Simulation summary

HSE06 hybrid DFT run on orthorhombic BaSi₆N₈ (space group Imm2) finished: calculated min. direct gap = 4.94 eV, calculated band-gap energy (incl. SOC) = 4.52 eV
r2SCAN+U run on chrysoberyl (beryllium aluminium oxide) finished: calculated min. direct gap = 7.35 eV; vs expt.: band gap = 9.0 eV (chrysoberyl, single crystal)
HSE06 hybrid DFT run on Sn2O(CN2) (space group Pccn) finished: calculated min. direct gap = 2.10 eV, calculated band-gap energy (incl. SOC) = 1.70 eV
HSE06+D3 run on monoclinic zinc phosphorus triselenide (Zn₂P₂Se₆) (space group C2/m) finished: calculated min. direct gap = 2.50 eV, calculated band-gap energy (incl. SOC) = 2.30 eV, D_calc = 5.08 g/cm³, E_hull (compound itself excluded from the hull) = -30 meV atom⁻¹
HSE06 hybrid DFT run on Cu2CdSnS4 (space group I-4) finished: calculated min. direct gap = 1.05 eV, calculated band-gap energy (incl. SOC) = 1.04 eV; vs expt.: Cu2CdSnS4 (I-42m): band gap = 1.38 eV; Cu2CdSnS4 (stannite, I-42m): band gap = 1.29 eV (direct)
HSE06 hybrid DFT run on beta-triboron silicide finished: calculated min. direct gap = 2.20 eV; vs expt.: band gap = 2.0 eV (diffuse reflectance)
HSE06 hybrid DFT run on cubic cadmium polonide (CdPo) (space group F4̄3m) finished: calculated min. direct gap = 0.14 eV, calculated band-gap energy (incl. SOC) = 0.00 eV
HSE06 hybrid DFT run on Ba2SiSe4 (space group P21/m) finished: calculated min. direct gap = 3.25 eV, calculated band-gap energy (incl. SOC) = 3.19 eV